Simulation summary

formula	symmetry	system	method	remark	result	measured
MgZnS$_2$	Pmc2$_1$	Cd incorporated on the Zn sublattice (CdZn), sublattice concentration 1/8	DFT (PBEsol)	-	calculated maximum bandgap in the neighbourhood of the Fermi energy 2.554 eV; calculated occupied-unoccupied gap 2.554 eV	-
Ba$_3$ZrFe$_2$O$_9$	P-3m1	Ca incorporated on the Ba sublattice (CaBa) (site 2 of 2), sublattice concentration 1/9	DFT (r2SCAN)	doubtful: the cells may differ in a second way, such as a distortion that only some of them made, so their differences needn't come from the stated change	ΔE$_{sub}$ 0.2 eV	-
cubic barium metastannate	-	Ti incorporated on the Ba sublattice (TiBa), sublattice concentration 1/7	DFT (r2SCAN)	doubtful: the moment doesn't fit the electron count, so bands are partly filled on this k-mesh	calculated maximum bandgap in the neighbourhood of the Fermi energy 1.408 eV; calculated occupied-unoccupied gap 0.000 eV	undoped BaSnO3 (cubic perovskite, Pm-3m): band gap = 3.17 eV (single crystal, 5 K, optical absorption)
PbAl2TiO6	C2/c	-	r2SCAN+rVV10	-	directional harmonic mean hole mass ⟨1/m$_h$*⟩⁻¹ 1.418 m_e	-
Li2V2Os2SnPb	P-4m2	-	PET-MAD-S 1.6+D3(BJ) (machine-learned potential)	-	average volume per atom 15 A^3/atom	-
tristrontium diarsenide (Sr$_3$As$_2$)	Immm	(100) facet, 6.8 Å thick layer	hybrid DFT (HSE06)	-	calculated band-gap energy 0.0 eV	-
Pt$_8$Ag(100) slab	I4/mmm	20.2 Å thick layer	HLE17	-	calculated band-gap energy 0.0 eV	-
Li$_4$ZnN$_2$(11-20) slab	R-3m	7.2 Å thick layer	hybrid DFT (HSE06)	-	ionization potential 4.4 eV	-
RbKSn$_2$Bi$_2$	P3m1	Te incorporated on the Bi sublattice (TeBi) (site 2 of 2), sublattice concentration 1/8	DFT (r2SCAN)	-	lattice parameter a 4.564 angstrom; unit cell dimension c 13.34 angstrom; average distance from the dopant site to its 3 nearest neighbors 3.054 angstrom; change in average atomic volume 0.294 %	-
lithium niobite (LiNbO$_2$)	R3m	(11-20) facet, 5.8 Å thick layer	hybrid DFT (HSE06)	-	ionization potential 3.2 eV	-
NiAs-type nickel sulphide(10-10) slab	-	5.9 Å thick layer	DFT (PBEsol)	-	surface energy σ 0.5 J/m²	-
Rb$_2$LiCrBr$_6$(10-10) slab	P-3m1	18.9 Å thick layer	HISS	-	calculated band-gap energy 3.6 eV	-